## HfTiCoIn in P4mm, #99, -2% uniaxial strain along [110]
SOGGA results
N(E) within ~0.2 eV of EF: 1.142 states/eV per atom
mean carrier speed at the Fermi energy: 2.058 10⁵ m/s
electron spin polarization in an energy window around EF: 5.66 %
maximum site-projected spin moment: 0.639 μB

## C9H6AuClN3PS3 in P-1, #2, at 4 GPa
HISS results
computed bandgap energy: 4.0 eV

## TiCr2Pd9 in P4/mmm, #123
HSE06 hybrid DFT results
magnetic moment: 0.6 μB per atom

## HgPbSTe in R3m, #160
vdW-DF2 results
cell volume per atom: 39 Å3/atom

## VCuTe2 in P21/m, spins parallel
HSE06 hybrid DFT results
computed bandgap energy: 0.0 eV

## ZrNi2SiGe in I4mm, #107
r2SCAN meta-GGA results
N(E) within ~0.4 eV of EF: 0.595 states/eV per atom

## orthorhombic BeSiN2 in Pna21, #33, -0.8% uniaxial strain along [010]
DFT (PBEsol) results
cell volume per atom: 8 Å3/atom
measured: unstrained BeSiN2 (Pna21): volume = 8.36 Å³/atom (diffraction)

## MgCuS2 in P3m1, #156
PET-MAD-S 1.6 (machine-learned potential) results
bulk modulus B: 65 GPa